Compound & Symmetry & Case & experimental value & Method & Remark & Result \\
\hline
SrO$_{2}$ & C2/c, no. 15 & - & - & M06-SX & - & theoretical smallest direct gap 5.947 eV \\
CuIrSnSe4 & Imma & - & - & TPSSh & - & theoretical smallest direct gap 0.864 eV \\
C$_{6}$H$_{4}$F$_{4}$Br$_{2}$Bi$_{2}$ & P$\bar{1}$, no. 2 & - & - & TASK & - & theoretical smallest direct gap 1.667 eV \\
HgI & I4/mmm, no. 139 & - & - & HLE17 & - & theoretical smallest direct gap 2.138 eV \\
Ga$_{2}$HfF$_{8}$ & C2/m, no. 12 & - & - & GGA-PBEsol & - & theoretical smallest direct gap 3.925 eV \\
ZnSc$_{2}$GeO$_{5}$ & P3m1, no. 156 & - & - & r²SCAN+rVV10 & - & theoretical smallest direct gap 2.550 eV \\
Cs2RbLaF6 & Fm-3m & - & - & r²SCAN & - & theoretical smallest direct gap 6.544 eV \\
ScBi$_{3}$S$_{3}$Te$_{3}$ & Pm, no. 6 & - & - & HSE & - & theoretical smallest direct gap 1.575 eV \\
Al$_{2}$Ga$_{3}$N$_{3}$P$_{2}$ & Cm, no. 8 & - & - & HSE & - & theoretical smallest direct gap 1.091 eV \\
bcc Ar & Im$\bar{3}$m, no. 229 & - & Ar (fcc, Fm-3m): band gap 14.15 eV & HSE06+D3 & - & theoretical smallest direct gap 10.16 eV \\
rock-salt SrO & Fm-3m & +3% biaxial strain in the (110) plane, other dimensions held & SrO (Fm-3m): smallest direct gap 5.79 eV (at X, at an unstated temperature, by optical measurements, on a single crystal) & HSE & - & theoretical smallest direct gap 4.883 eV; hole conductivity effective mass (directional harmonic mean) 0.942 m0; strain energy per atom 20.59 meV/atom; average in-plane stress (σ$_{xx}$ + σ$_{yy}$)/2 (tensile > 0) 6.069 GPa \\
CuNaSe & P6$_{3}$/mmc, no. 194 & - & - & HSE & - & theoretical smallest direct gap 1.184 eV \\
Cs2HfBr5I & I4mm & +2% biaxial strain in the (110) plane, other dimensions held & - & sX-LDA & - & theoretical smallest direct gap 3.388 eV \\
Mg$_{3}$BN$_{3}$ & P4/mmm, no. 123 & +1% uniaxial strain along [001] & - & GW (G0W0 from HSE06) & - & theoretical smallest direct gap 2.398 eV \\
stannite CdCu$_{2}$SiTe$_{4}$ & I$\bar{4}$2m, no. 121 & - & - & HSE & - & theoretical smallest direct gap 1.308 eV; hole conductivity effective mass (directional harmonic mean) 0.227 m0 \\
orthorhombic PbCsBr$_{3}$ & - & -1.5% biaxial strain in the (010) plane & - & r²SCAN+rVV10 & - & theoretical smallest direct gap 3.298 eV \\
CS$_{2}$ & Cmce, no. 64 & +3% biaxial strain in the (010) plane & - & HSE06+D3 & - & theoretical smallest direct gap 4.380 eV; strain energy per atom 0.482 meV/atom; average in-plane stress (σ$_{xx}$ + σ$_{yy}$)/2 (tensile > 0) 0.123 GPa \\
montroydite (HgO) & Pnma & +1.5% uniaxial strain along [100], other dimensions held & - & HSE06@PBE & - & theoretical smallest direct gap 2.613 eV \\
C$_{4}$H$_{10}$Cl$_{2}$N$_{10}$Zn & C2/c, no. 15 & at 4 GPa & - & HSE & - & theoretical smallest direct gap 5.748 eV \\
Al$_{2}$In$_{3}$Sb$_{3}$As$_{2}$ & Cm, no. 8 & at 0.5 GPa & - & GGA-PBEsol & doubtful: the gap is so narrow that the bands may be crossed or inverted & theoretical smallest direct gap 0.122 eV \\
Au$_{2}$C$_{2}$N$_{2}$SeS & Pm, no. 6 & - & - & SCAN0 & - & theoretical smallest direct gap 4.305 eV \\
CaBa$_{2}$S$_{3}$ & P$\bar{3}$m1, no. 164 & - & - & PBEsol+D3(BJ) & - & theoretical smallest direct gap 2.259 eV \\
PbCdTe2 & P3m1 & - & - & LDA & - & theoretical smallest direct gap 1.289 eV \\
Al$_{2}$GaAs$_{3}$ & P3m1, no. 156 & +1.2% biaxial strain in the (0001) plane & - & TPSSh & - & theoretical smallest direct gap 1.744 eV \\